When CoCrFeO4 (Imma) is calculated with PBE (remark: not the ground state), the calculated band-gap energy is 0.00 eV.
We ran revPBE+D3 on a 2D form of Bi2 Se1 Te2 (R3̄m) (3-layer-thick film) and found that its calculated direct band gap is 0.426 eV. When bulk Bi2 Se1 Te2 (R-3m) is measured, the band gap is 0.3 eV.
When a slab model of the (0001) surface of Al2 O3 (roughly 13 Å in thickness, outermost Al sites occupied by In) is calculated with PBEsol, the electron affinity χ is 2.44 eV.
When the O1 P2 Si2 (010) surface (Cmc2₁) (12.7 Å thick film) is calculated with PBE0@PBE, the electron affinity χ is 3.53 eV.
When Co1 Ge1 Pt1 Si1 (P2₁) is calculated with LDA, the calculated band-gap energy is 0.00 eV.
We ran PBE on CsPbBrCl2 (P4/mmm) and found that its calculated band-gap energy is 1.77 eV. In experiments on CsPbBrCl2 (alloy, Pnma), the band gap is 2.88 eV.
We ran LDA on Cl1 K2 P1 Pb1 (Cmmm) and found that its formation enthalpy is -0.78 eV per atom.
We ran HSE06@PBE on InGa2Al3As6 (Pm) and found that its calculated widest gap in the density of states around EF is 1.522 eV and its calculated HOMO-LUMO gap is 1.522 eV.